First-principles data

According to r²SCAN's bands with HSE06's correction to the gap (with spin-orbit coupling), Th₂Se₅ (Pbcn) (temperature: 600, carriers: holes, doping: 19) has a calculated energy gap including spin-orbit interaction of 1.28 eV.

At the strained cells' stresses (r²SCAN) level, orthorhombic MgSiN₂ (Pna2₁) (temperature: 900, bands: hse06, carriers: holes, doping: 19) shows a longitudinal modulus used as AMSET input of 338 GPa.

At the r²SCAN+rVV10 level, the (112̄2) surface plane of LiPF₆·3H₂O (P6₃mc) shows a specific surface energy of 0.24 J m⁻².

According to hybrid DFT (HSE06), K4Au6S5 (P-62c) has a calculated E_g (direct) of 2.29 eV.

At the hybrid DFT (HSE06) level, monoclinic Ga2S3 (Cc) shows a calculated E_g (direct) of 2.95 eV. Experiment gives it a band gap of 3.2 eV.

According to DFT (r2SCAN), the (100) surface plane of SrCaPrSbO₆ (P1̄) has a specific surface energy of 1.19 J m⁻².

At the DFT (r2SCAN) level, the (10-14) surface of Sc2SnP (R-3m) shows a workfunction of 3.65 eV.

According to r²SCAN+rVV10, TaVC (P2/m) has a cell volume per atom of 12.2 Å³/atom.

At the DFT (r2SCAN) level, Ca3IrSi3 (Imm2) shows a D_calc of 4.12 g/cc, an E_compound − E_competing phases of 74 meV/atom, an E_coh of 4.58 eV/atom and a DOS at the Fermi level of 0.47 per eV per atom.

At the DFT (r2SCAN) level, MoPd₃ (R3̄m) shows a bulk modulus of 207 GPa.

At the r²SCAN+rVV10 level, YCu₂Si₂ (I4/mmm) shows a D_calc of 5.85 g/cc, an E_compound − E_competing phases of -103 meV/atom, an E_coh of 5.09 eV/atom and a DOS at the Fermi level of 0.23 per eV per atom.

According to DFT (r2SCAN), Ag₈Al (I4/mmm) has a modulus of rigidity (G) of 30 GPa and a Young's modulus (Y) of 83 GPa.

At the HSEsol level, chalcopyrite MgSiAs2 (I-42d) shows a calculated E_g (direct) of 1.68 eV, a calculated energy gap including spin-orbit interaction of 1.64 eV, a D_calc of 3.66 g/cc and an E_compound − E_competing phases of -18 meV/atom. Measurements on it find a band gap of 1.83 eV and an optical gap of 1.83 eV (at an unstated temperature).

According to the Bethe-Salpeter equation for an X-ray absorption spectrum (on r²SCAN's bands), Ba₂GeP₂ (P2₁/c) (remark: at one of P's 2 sites) has a σ_abs at the first P K-edge XAS peak (BSE) of 0.19 Mb.

According to r²SCAN+rVV10, from the optical spectrum, B2 ScAl has an intraband plasma frequency of 3.67 eV.

At the DFT (r2SCAN) level, Na₄GaAl₂Si₃O₁₂Br (Cc) shows a r2SCAN BTE mean free path Λ_50 at 50% thermal conductivity accumulation at room temperature of 85.0 nm and a four-phonon scattering rate of heat-carrying phonons normalized to their total rate at room temperature (Boltzmann equation, r2SCAN functional) of 19.0 %.